Computed values

[HSE06@PBE] Hf1 S3 Se1 Zr1 (Cm, no. 8), isolated sheet, 2L: computed bandgap = 1.63 eV
[revPBE] (101) Cu1 La1 O1 Sb1 surface (P4/nmm, no. 129), 7.6-Å-thick slab: computed bandgap = 0.00 eV
[SCAN] (110) half-Heusler YAuSn surface, 9.4-Å-thick slab: computed bandgap = 0.00 eV
[HSE06@PBE] Al1 Ga2 In1 N2 P2 (Pm, no. 6): computed bandgap = 0.96 eV
[optB88-vdW] MoSeTe (Pm), sheet, 1 layer (remark: doubtful: the gap is so narrow that the bands may be crossed or inverted): computed bandgap = 0.09 eV
[HSEsol] Hf1 O3 S2 Se1 Zr1, isolated sheet: computed bandgap = 1.98 eV
[PBEsol+D3] Lu2 O2 S1 (Ima2, no. 46): computed bandgap = 2.21 eV; vs measured: Lu2 O2 S1 (P-3m1): optical gap 4.48 eV (at an unstated temperature, by diffuse reflectance, on a powder)
[PBE0@PBE] (010) Ge1 N4 Si2 surface (P21/m, no. 11), 7.4-Å-thick slab: computed bandgap = 3.10 eV